{"formula": "Y2SnC", "sg": "P6_3/mmc, hexagonal", "xc": "r2SCAN meta-GGA", "a-axis lattice constant [Å]": 3.638, "c [Å]": 15.70, "crystallographic density Dx [g cm⁻³]": 5.692, "⟨dNN⟩ [Å]": 2.702}
{"formula": "BaZnCd6", "sg": "P4/mmm, tetragonal", "xc": "r2SCAN meta-GGA", "a-axis lattice constant [Å]": 4.701, "c [Å]": 9.281, "crystallographic density Dx [g cm⁻³]": 7.103, "⟨dNN⟩ [Å]": 2.909, "distance from zinc to the closest atom in its first coordination shell [Å]": 2.786, "distance from zinc to the furthest atom in its first coordination sphere [Å]": 2.786}
{"formula": "Pd3Ni2", "sg": "C2/c, monoclinic", "case": "spin-paired calculation", "xc": "r2SCAN meta-GGA", "a-axis lattice constant [Å]": 4.637, "unit cell dimension b [Å]": 13.15, "c [Å]": 4.645, "crystallographic density Dx [g cm⁻³]": 10.96, "⟨dNN⟩ [Å]": 2.574}
{"formula": "cubic antiperovskite Ca3SnO", "case": "+0.75% uniaxial deformation along [111]", "measured": "unstrained Ca3SnO (cubic antiperovskite, Pm-3m): a = 4.83 Å", "xc": "HSE06 hybrid DFT", "a-axis lattice constant [Å]": 4.841, "crystallographic density Dx [g cm⁻³]": 3.732, "⟨dNN⟩ [Å]": 2.619, "distance from tin to the closest atom in its first coordination shell [Å]": 3.413, "distance from tin to the furthest atom in its first coordination sphere [Å]": 3.433, "average Poisson strain [%]": -0.109}
{"formula": "V4Mo3", "sg": "R-3m, rhombohedral", "xc": "r2SCAN meta-GGA", "a-axis lattice constant [Å]": 4.295, "c [Å]": 18.68, "crystallographic density Dx [g cm⁻³]": 8.205, "⟨dNN⟩ [Å]": 2.624}
{"formula": "CdZrO3", "sg": "Pnma", "xc": "HSE06 hybrid DFT", "a-axis lattice constant [Å]": 5.686, "unit cell dimension b [Å]": 8.035, "c [Å]": 5.530, "crystallographic density Dx [g cm⁻³]": 6.615, "⟨dNN⟩ [Å]": 2.132, "distance from oxygen to the closest atom in its first coordination shell [Å]": 2.091}
{"formula": "TaW5Mo", "sg": "Fmm2", "case": "-1.5% biaxial strain in the (001) plane", "xc": "r2SCAN meta-GGA", "a-axis lattice constant [Å]": 3.131, "unit cell dimension b [Å]": 4.443, "c [Å]": 31.87, "crystallographic density Dx [g cm⁻³]": 17.92, "⟨dNN⟩ [Å]": 2.718, "distance from tantalum to the closest atom in its first coordination shell [Å]": 2.718}
{"formula": "Ba2VO3H", "sg": "Immm", "case": "at 6 GPa", "xc": "HSE06 hybrid DFT", "a-axis lattice constant [Å]": 3.792, "unit cell dimension b [Å]": 3.956, "c [Å]": 13.13, "crystallographic density Dx [g cm⁻³]": 6.314, "⟨dNN⟩ [Å]": 2.149, "distance from vanadium to the closest atom in its first coordination shell [Å]": 1.896}
{"formula": "Ti2Rh2CoCuAl2", "sg": "P-4m2, tetragonal", "xc": "DFT (PBEsol)", "a-axis lattice constant [Å]": 4.221, "c [Å]": 5.991, "crystallographic density Dx [g cm⁻³]": 7.438, "⟨dNN⟩ [Å]": 2.577}
{"formula": "ZrSeS4", "sg": "P2/m, monoclinic", "xc": "HSE06+D3", "a-axis lattice constant [Å]": 5.946, "unit cell dimension b [Å]": 3.599, "c [Å]": 6.300, "crystallographic density Dx [g cm⁻³]": 3.676, "⟨dNN⟩ [Å]": 2.493, "∠(a, c) of the conventional cell [deg]": 89.93}
{"formula": "Hf2SnS4Te2", "sg": "P3m1", "case": "-0.8% biaxial strain in the (0001) plane", "xc": "r2SCAN+D3(BJ)", "a-axis lattice constant [Å]": 3.718, "c [Å]": 18.83, "crystallographic density Dx [g cm⁻³]": 6.330, "⟨dNN⟩ [Å]": 2.627, "distance from sulfur to the closest atom in its first coordination shell [Å]": 2.518, "distance from sulfur to the furthest atom in its first coordination sphere [Å]": 2.592}
{"formula": "Zr4NbCN4", "sg": "R3m, rhombohedral", "case": "biaxial ε∥ = +3.6%, (0001) plane", "xc": "r2SCAN meta-GGA", "a-axis lattice constant [Å]": 3.359, "c [Å]": 38.48, "crystallographic density Dx [g cm⁻³]": 6.965, "⟨dNN⟩ [Å]": 2.311, "distance from zirconium to the closest atom in its first coordination shell [Å]": 2.294, "distance from zirconium to the furthest atom in its first coordination sphere [Å]": 2.370}
{"formula": "NbCo3NiAg", "sg": "R3m", "case": "at 6 GPa", "xc": "r2SCAN meta-GGA", "a-axis lattice constant [Å]": 4.658, "c [Å]": 11.86, "crystallographic density Dx [g cm⁻³]": 9.753, "⟨dNN⟩ [Å]": 2.463, "distance from nickel to the closest atom in its first coordination shell [Å]": 2.382, "distance from nickel to the furthest atom in its first coordination sphere [Å]": 2.398}
{"formula": "C12H4F4Cl2Se2", "sg": "P-1, triclinic", "case": "-1% uniaxial deformation along [010]", "xc": "HSE06+D3", "a-axis lattice constant [Å]": 6.095, "unit cell dimension b [Å]": 7.340, "c [Å]": 8.017, "crystallographic density Dx [g cm⁻³]": 2.234, "⟨dNN⟩ [Å]": 1.336, "distance from carbon to the closest atom in its first coordination shell [Å]": 1.082}
{"formula": "IrRh6In", "sg": "P4/mmm", "xc": "r2SCAN meta-GGA", "a-axis lattice constant [Å]": 3.858, "c [Å]": 7.804, "crystallographic density Dx [g cm⁻³]": 13.22, "⟨dNN⟩ [Å]": 2.686, "distance from iridium to the closest atom in its first coordination shell [Å]": 2.673, "distance from iridium to the furthest atom in its first coordination sphere [Å]": 2.728}
{"formula": "In7NAs6", "sg": "R3m, rhombohedral", "case": "biaxial ε∥ = +1.6%, (0001) plane", "xc": "r2SCAN meta-GGA", "a-axis lattice constant [Å]": 4.286, "c [Å]": 71.69, "crystallographic density Dx [g cm⁻³]": 5.535, "⟨dNN⟩ [Å]": 2.557, "distance from nitrogen to the closest atom in its first coordination shell [Å]": 2.164, "distance from nitrogen to the furthest atom in its first coordination sphere [Å]": 2.164}
{"formula": "UIr2", "sg": "Fd-3m, cubic", "measured": "a = 7.495 Å (C15), density 19.62 g/cm³ (MgCu2 type (C15), 293 K, X-ray powder diffraction)", "xc": "DFT (PBEsol)", "a-axis lattice constant [Å]": 7.431, "crystallographic density Dx [g cm⁻³]": 20.15, "⟨dNN⟩ [Å]": 2.778}
{"formula": "orthorhombic beryllium silicon nitride", "sg": "Pna2_1, orthorhombic", "case": "biaxial ε∥ = +1.5%, (001) plane", "measured": "BeSiN2 (Pna21): a = 4.977, b = 5.747, c = 4.674 Å (diffraction, on the paper's own axes); unstrained BeSiN2 (Pna21): density 3.24 g/cm³ (298 K, X-ray)", "xc": "HSE06 hybrid DFT", "a-axis lattice constant [Å]": 5.036, "unit cell dimension b [Å]": 5.814, "c [Å]": 4.638, "crystallographic density Dx [g cm⁻³]": 3.185, "⟨dNN⟩ [Å]": 1.751, "distance from silicon to the closest atom in its first coordination shell [Å]": 1.745}
{"formula": "C14H10B2Cl4O4", "sg": "P-1", "xc": "r2SCAN+D3(BJ)", "remark": "doubtful: two programs disagree under rVV10", "a-axis lattice constant [Å]": 7.520}
{"formula": "Fe7InN2", "sg": "P4/mmm", "xc": "DFT (PBEsol)", "a-axis lattice constant [Å]": 3.790, "c [Å]": 7.401, "crystallographic density Dx [g cm⁻³]": 8.337, "⟨dNN⟩ [Å]": 2.018}
{"formula": "Mg3TeSe2", "sg": "Immm, orthorhombic", "case": "biaxial ε∥ = +2%, (010) plane", "xc": "HSE06 hybrid DFT", "a-axis lattice constant [Å]": 4.044, "unit cell dimension b [Å]": 5.572, "c [Å]": 12.17, "crystallographic density Dx [g cm⁻³]": 4.342, "⟨dNN⟩ [Å]": 2.753, "distance from selenium to the closest atom in its first coordination shell [Å]": 2.736}
{"formula": "HfPt2S2Se4", "sg": "P3m1, trigonal", "xc": "r2SCAN+D3(BJ)", "a-axis lattice constant [Å]": 3.673, "c [Å]": 16.79, "crystallographic density Dx [g cm⁻³]": 8.029, "⟨dNN⟩ [Å]": 2.508}
{"formula": "Lu5Se4S", "sg": "I4/mmm", "xc": "r2SCAN meta-GGA", "a-axis lattice constant [Å]": 3.895, "c [Å]": 28.49, "crystallographic density Dx [g cm⁻³]": 9.395, "⟨dNN⟩ [Å]": 2.720, "distance from lutetium to the closest atom in its first coordination shell [Å]": 2.569, "distance from lutetium to the furthest atom in its first coordination sphere [Å]": 3.056}
{"formula": "Ta2MnPd9", "sg": "P4/mmm, tetragonal", "xc": "DFT (PBEsol)", "a-axis lattice constant [Å]": 3.899, "c [Å]": 11.69, "crystallographic density Dx [g cm⁻³]": 12.84, "⟨dNN⟩ [Å]": 2.704}
{"formula": "Rb2NaNF6", "sg": "Fm-3m, cubic", "xc": "HSE06 hybrid DFT", "a-axis lattice constant [Å]": 8.294, "crystallographic density Dx [g cm⁻³]": 3.748, "⟨dNN⟩ [Å]": 2.087}
{"formula": "HfTi5C4", "sg": "P3m1", "case": "at 8 GPa", "xc": "r2SCAN meta-GGA", "a-axis lattice constant [Å]": 3.057, "c [Å]": 15.02, "crystallographic density Dx [g cm⁻³]": 6.365, "⟨dNN⟩ [Å]": 2.095, "distance from titanium to the closest atom in its first coordination shell [Å]": 2.049, "distance from titanium to the furthest atom in its first coordination sphere [Å]": 2.189}
{"formula": "C18H8B2N4O4", "sg": "P-1, triclinic", "case": "pressurized to 1 GPa", "measured": "C18H8B2N4O4 (P-1): a = 5.962, b = 6.024, c = 12.686 Å (single crystal, 173 K, single-crystal X-ray diffraction, on the paper's own axes)", "xc": "r2SCAN+D3(BJ)", "a-axis lattice constant [Å]": 5.628, "unit cell dimension b [Å]": 5.819, "c [Å]": 12.32, "crystallographic density Dx [g cm⁻³]": 1.633, "⟨dNN⟩ [Å]": 1.194, "distance from hydrogen to the closest atom in its first coordination shell [Å]": 1.078}
{"formula": "anticotunnite magnesium silicide", "measured": "Mg2Si (CaF2 type, Fm-3m): density 1.988 g/cm³", "xc": "r2SCAN meta-GGA", "a-axis lattice constant [Å]": 6.995, "unit cell dimension b [Å]": 4.182, "c [Å]": 7.980, "crystallographic density Dx [g cm⁻³]": 2.182, "⟨dNN⟩ [Å]": 2.681, "distance from silicon to the closest atom in its first coordination shell [Å]": 2.630}
{"formula": "carbon dioxide", "sg": "Pa-3, cubic", "measured": "a = 5.62 Å, density 1.56 g/cm³ (solid, solid)", "xc": "HSE06+D3", "a-axis lattice constant [Å]": 5.677, "crystallographic density Dx [g cm⁻³]": 1.597, "⟨dNN⟩ [Å]": 1.162, "distance from carbon to the closest atom in its first coordination shell [Å]": 1.162, "distance from carbon to the furthest atom in its first coordination sphere [Å]": 1.162}
{"formula": "WIrCoCu", "sg": "F-43m, cubic", "case": "pressurized to 6 GPa", "xc": "DFT (PBEsol)", "a-axis lattice constant [Å]": 5.891, "crystallographic density Dx [g cm⁻³]": 16.20, "⟨dNN⟩ [Å]": 2.551, "distance from iridium to the closest atom in its first coordination shell [Å]": 2.551, "distance from iridium to the furthest atom in its first coordination sphere [Å]": 2.551, "ΔV/V0 [%]": -1.997}
{"formula": "Zn7HgSe7Te", "sg": "P3m1, trigonal", "case": "+2% uniaxial deformation along [0001]", "xc": "HSE06 hybrid DFT", "a-axis lattice constant [Å]": 4.082, "c [Å]": 27.56, "crystallographic density Dx [g cm⁻³]": 5.590, "⟨dNN⟩ [Å]": 2.510, "distance from zinc to the closest atom in its first coordination shell [Å]": 2.482, "distance from zinc to the furthest atom in its first coordination sphere [Å]": 2.681}
{"formula": "PtNb2S6", "sg": "C2/m, monoclinic", "case": "biaxial ε∥ = +1.2%, (001) plane", "xc": "r2SCAN+D3(BJ)", "a-axis lattice constant [Å]": 11.98, "unit cell dimension b [Å]": 3.311, "c [Å]": 9.916, "crystallographic density Dx [g cm⁻³]": 5.395, "⟨dNN⟩ [Å]": 2.399, "distance from niobium to the closest atom in its first coordination shell [Å]": 2.485}